Computed values

rigid-ion Morse (force field) run on orthorhombic ordered Sn₀.₂₅Ge₀.₇₅O₂ (space group Pmmm), biaxial ε∥ = +3%, (001) plane finished: volume = 10.5 Å³/atom
DFT-PBE run on Rb2PdC2 (space group P-3m1) finished: volume = 27.3 Å³/atom; vs measured: volume = 26.30 Å³/atom (diffraction)
DFT-PBE run on tetragonal Pb₂CuTlO₅ (lead copper thallium oxide) (space group P4/mmm) finished: volume = 14.4 Å³/atom
SevenNet-0 (machine-learned potential) run on hexagonal C₃Si₂Ti (space group P6₃mc) finished: volume = 11.3 Å³/atom
DFT-PBEsol run on trigonal C₈Si₇Zr (space group P3m1) finished: volume = 11.0 Å³/atom
DFT-PBE run on rhombohedral NaBiS₂ (sodium bismuth sulfide) (space group R-3m) finished: volume = 24.5 Å³/atom
GFN1-xTB (tight binding) run on 4H-Si finished: volume = 22.0 Å³/atom; vs measured: Si (Fd-3m): volume = 20.02 Å³/atom (298 K, diffraction)
DFT-r2SCAN run on Ta2Nb3As5 (space group R-3m) finished: volume = 18.3 Å³/atom
PBE+D3(BJ) run on monoclinic MoS₂Se₂W (space group Cm), biaxial ε∥ = -0.75%, (100) plane finished: volume = 18.4 Å³/atom
PET-OMat-S (machine-learned potential) run on orthorhombic O₆Si₂Sn (space group C222), biaxial ε∥ = +1.5%, (001) plane finished: volume = 16.7 Å³/atom
DFT-PBE run on trigonal Cd₂Mg₂S₃Se (space group P3m1) finished: volume = 25.9 Å³/atom
Buckingham (force field) run on TiO2 (space group P3221) finished: volume = 21.4 Å³/atom; vs measured: TiO2 (P42/mnm): volume = 10.38 Å³/atom (diffraction)